| compound | space group | observed | theory | remark | volume [Å³/atom] |
|---|---|---|---|---|---|
| ordered Ge<sub>0.25</sub>Si<sub>0.75</sub> | Pmmn | - | PBEsol | - | 20.6 |
| Na | Im-3m | volume = 37.71 Å³/atom (5 K, diffraction) | PET-MAD-S 1.6 (machine-learned potential) | - | 37.6 |
| NaCdAs | Pnma | volume = 22.71 Å³/atom (diffraction) | PET-MAD-S 1.6 (machine-learned potential) | - | 22.6 |
| CaVCrB<sub>6</sub> | Imm2 | - | r2SCAN+rVV10 | - | 9.3 |
| fergusonite YNbO<sub>4</sub> | - | volume = 12.36 Å³/atom (diffraction) | r²SCAN | - | 12.3 |
| monoclinic YbHO<sub>2</sub> | - | - | mBEEF | - | 10.3 |
| Zn2Hg2STe3 | Cm | - | r²SCAN | - | 29.5 |
| MgGaAlSe<sub>3</sub>Te | P1 | - | SCAN+rVV10 | doubtful: the cell isn't fully relaxed | 26.8 |